Simulation summary

tetragonal Hf$_{2}$TiRu [P4/mmm, No. 123] (-0.75% biaxial strain in the (001) plane) was studied in DFT (r2SCAN), where its density of states within about 0.2 eV of the Fermi level equals 1.141 states/eV per atom, its mean Fermi velocity equals 3.093 10⁵ m/s, its energy relative to the unstrained cell equals 1.996 meV/atom and its mean in-plane stress, positive in tension equals -1.998 GPa.

orthorhombic Ca$_{2}$In [Cmc2$_{1}$, No. 36] was studied in BEEF-vdW, where its formation energy equals -0.24 eV/atom.

Experiment gives GaPO4 (P3121) a band gap of 7.1 eV. monoclinic GaPO$_{4}$ [C2/m, No. 12] was studied in hybrid DFT (HSE06), where its calculated band gap equals 5.03 eV.

Within HSEsol, LiO2 [P42/mnm] is found to have a calculated band gap of 0.00 eV.

Within rVV10, C18H12Cl4 [P-1] (remark: doubtful: the cell isn't fully relaxed) is found to have a hole mass (harmonic mean over directions) of 0.973 m_e.

rhombohedral GaCoF$_{6}$ [R-3, No. 148] (-1.5% uniaxial strain along [0001]) was studied in v2-sregTM (remark: doubtful: the run may have ended in a false, metastable or unconverged electronic or spin state), where its density of states within about 0.2 eV of the Fermi level equals 0.638 states/eV per atom.

Measurements on GaSe (P63mc) find a band gap of 2.3 eV (film, 3 layers, 77 K, scanning tunnelling spectroscopy). Within HSE06+D3, δ-GaSe [P63mc] (+1.2% uniaxial strain along [1-100]) is found to have a calculated smallest direct gap of 1.802 eV, an energy relative to the unstrained cell of 0.272 meV/atom and a uniaxial stress, positive in tension of 0.928 GPa.

trigonal Ti$_{2}$TaV$_{3}$C$_{4}$ [P-3m1, No. 164] (at 4 GPa) was studied in DFT (r2SCAN), where its density of states within about 0.2 eV of the Fermi level equals 0.445 states/eV per atom, its spin polarisation near the Fermi level equals 18.28 % and its largest spin moment on one atom equals 0.822 μB.

tetragonal Ti$_{2}$Cu$_{3}$ [P4/nmm, No. 129] (+1.2% biaxial strain in the (001) plane) was studied in hybrid DFT (HSE06), where its calculated band gap equals 0.00 eV.

orthorhombic GeSi$_{6}$C [Amm2, No. 38] was studied in DFT (PBEsol), where its density of states within about 0.2 eV of the Fermi level equals 0.126 states/eV per atom.

Within DFT (r2SCAN), Nb2MoRu4Ag [P4/mmm] (-1% biaxial strain in the (001) plane) is found to have a lattice constant a of 4.329 Å, a lattice constant c of 6.543 Å, a density of 10.75 g/cm³, a mean distance to the nearest neighbour of 2.691 Å, a shortest distance from Mo to its first shell of neighbours of 2.668 Å and a longest distance from Mo to its first shell of neighbours of 2.668 Å.

Within DFT (PBEsol), WIrCo2 [Cmcm] (-0.8% biaxial strain in the (010) plane) is found to have a volume of 12.2 Å³/atom.

Nb2TiWC4 [P3m1] was studied in hybrid DFT (HSE06), where its calculated band gap equals 0.00 eV.

tetragonal NbSn [I4/mmm, No. 139] was studied in vdW-DF-cx, where its density of states within about 0.2 eV of the Fermi level equals 0.749 states/eV per atom and its mean Fermi velocity equals 3.491 10⁵ m/s.

Within DFT (r2SCAN), YTaIr2Sb2 [Pmn21] is found to have a volume of 21.5 Å³/atom.

Within r2SCAN+rVV10, tetragonal Mg$_{2}$ZrAu [I4/mmm, No. 139] is found to have a density of states within about 0.2 eV of the Fermi level of 0.370 states/eV per atom.

Within DFT (r2SCAN), orthorhombic CoPd$_{4}$In [Cmmm, No. 65] (on the lattice of AuPd4In) is found to have a longitudinal speed of sound in a polycrystal of 4.003 km/s, a transverse speed of sound in a polycrystal of 1.894 km/s and an elastic Debye temperature of 251.4 K.

monoclinic VWO$_{5}$ [Cm, No. 8] was studied in GAM, where its net magnetic moment equals 0.14 μB/atom.

Within MACE-MPA-0 (machine-learned potential), cubic TaCoCu$_{4}$ [F-43m, No. 216] is found to have a lowest optical phonon at the zone centre (negative if imaginary) of 76.35 cm⁻¹.

tetragonal VCrPt$_{6}$ [P4/mmm, No. 123] was studied in SevenNet-l3i5 (machine-learned potential), where its elastic constant C44 equals 99.98 GPa, its Poisson's ratio (Hill average) equals 0.337, its longitudinal speed of sound in a polycrystal equals 4.313 km/s, its transverse speed of sound in a polycrystal equals 2.139 km/s and its elastic Debye temperature equals 289.1 K.

triclinic C$_{8}$H$_{28}$F$_{6}$N$_{2}$O$_{4}$V$_{2}$ [P-1, No. 2] (at 0.5 GPa) was studied in DFT (LDA), where its net magnetic moment equals 0.04 μB/atom.

Within PBEsol+U+SOC, tetragonal Li$_{3}$UO$_{4}$ [I4/mmm, No. 139] is found to have a largest spin moment on one atom of 0.858 μB and a largest orbital moment on one atom, in size of 1.053 μB.

Within rVV10, monoclinic C$_{12}$F$_{8}$N$_{4}$S$_{2}$ [C2/m, No. 12] (at 1.5 GPa) (remark: doubtful: the gap is so narrow that the bands may be inverted) is found to have a hole mass (harmonic mean over directions) of 1.359 m_e.

tetragonal Ba$_{2}$IrO$_{4}$ [P4/mmm, No. 123] was studied in vdW-DF-cx, where its net magnetic moment equals 0.00 μB/atom.